DFT results

Compound  Symmetry  Case  Method  Result  expt.
SrCuO2  Cmcm  -  DFT-r2SCAN  width of the clear window above the lowest plasmon 0.51 eV; width of the hyperbolic range of photon energy 2.08 eV; chroma C* 22; lightness L* 63; redness a* 5; yellowness b* 22  -
MgPtPb  F-43m, cubic  -  DFT-r2SCAN  volume 22.2 Å³ per atom  -
CaSnSb<sub>2</sub>  P4/mmm, tetragonal  wavelength: 633, thickness: 10  PBEsol, for the best-conducting or the mean polarisation  energy of the lowest plasmon for the best-conducting or the mean polarisation 13.62 eV  -
dicalcium nitride  Fd-3m, cubic  -  DFT-r2SCAN  width of the hyperbolic range of photon energy 0.00 eV; chroma C* 14; lightness L* 53; redness a* -14; yellowness b* 1; share of sunlight that a flat surface absorbs 65 %  -
Hf<sub>2</sub>Ni<sub>2</sub>Bi<sub>5</sub>  R3m, rhombohedral  -  DFT-r2SCAN  density 10.33 g/cm³; cohesive energy 3.93 eV/atom; states at Fermi level 0.25 per eV per atom  -
ZrV<sub>2</sub>O<sub>6</sub>Br<sub>2</sub>  P-3m1, trigonal  -  DFT-r2SCAN  formation energy -2.49 eV per atom  -
Li<sub>2</sub>MoO<sub>3</sub>(TeO<sub>3</sub>)  R3, rhombohedral  -  DFT-r2SCAN  volume 11.8 Å³ per atom  Li2MoO3(TeO3) (P21/c): volume = 12.17 Å³/atom (293 K, diffraction)
AgAuO<sub>2</sub>  P2<sub>1</sub>/c, monoclinic  -  DFT-HSE06  volume 14.8 Å³ per atom  -